We ran RPBE on AuPdCo₂Ge₄ in Pm and found that its D(E) averaged from about 0.2 eV below to about 0.2 eV above EF is 0.450 states/eV per atom. We ran PBE+U on MgYV₂O₆ in P2₁ and found that its volume is 10.9 Å3/atom. We ran PBE on InAl₄P₃As₂ in R3m (+2.4% (0001) biaxial strain) and found that its lattice parameter along the a axis is 4.116 Å, its lattice constant c is 48.67 Å, its crystallographic density Dx is 3.248 g/cc, its average nearest-neighbour interatomic distance is 2.431 Å, its shortest As nearest-neighbour distance is 2.481 Å and its maximum first-shell As–neighbour separation r_max is 2.668 Å. When HfZrO₄ in P-4m2 (-2% (001) biaxial strain) is calculated with PET-OMat-S (machine-learned potential), the strain energy per atom is 16.19 meV per atom and the mean biaxial stress (tension positive) is -11.63 GPa. When MgHgO₂ in P3m1 is calculated with MACE-MPA-0 (machine-learned potential), the heat of formation is -1.49 eV/atom. Experimentally, Ga4PAs3 (alloy, F-43m) has a band gap of 1.72 eV (film, photoluminescence). When Ga4PAs3 in R3m (-0.5% biaxial strain in the (0001) plane) is calculated with PBE0, the computed direct band gap is 1.956 eV. Measurements on unstrained BiPO4 (P21/m) find a volume of 13.44 Å³/atom (diffraction). When BiPO₄ in Cmcm (+1.5% (010) biaxial strain) is calculated with PET-OMat-S (machine-learned potential), the volume is 14.2 Å3/atom. We ran PBE on TiNbMo₂ in C2/m (under +4.5% shear between [001] and [010]) and found that its D(E) averaged from about 0.2 eV below to about 0.2 eV above EF is 1.114 states/eV per atom, its mean Fermi velocity ⟨vF⟩ is 4.481 10⁵ m/s, its strain energy per atom is 7.129 meV per atom and its shear stress is 3.077 GPa. Experiment gives unstrained BaZrO3 (Pm-3m) a volume of 14.73 Å³/atom (diffraction). We ran rigid-ion Morse (force field) on cubic BaZrO₃ (+0.75% axial strain in the [001] direction) and found that its volume is 14.8 Å3/atom. We ran PET-OMat-S+D3(BJ) (machine-learned potential) on MgCd₃Zn₂S₆ in P3m1 (+1% (0001) biaxial strain) and found that its strain energy per atom is 1.446 meV per atom and its mean biaxial stress (tension positive) is 1.020 GPa. We ran rSCAN on CoCr2O4 in Fd-3m (remark: doubtful: a missing or small moment may come from starting with too little spin, or none) and found that its D(E) averaged from about 0.4 eV below to about 0.4 eV above EF is 1.113 states/eV per atom. We ran PBE+D3(BJ) on NbW₂MoS₈ in Pmm2 (+1% (010) biaxial strain) and found that its volume is 17.9 Å3/atom.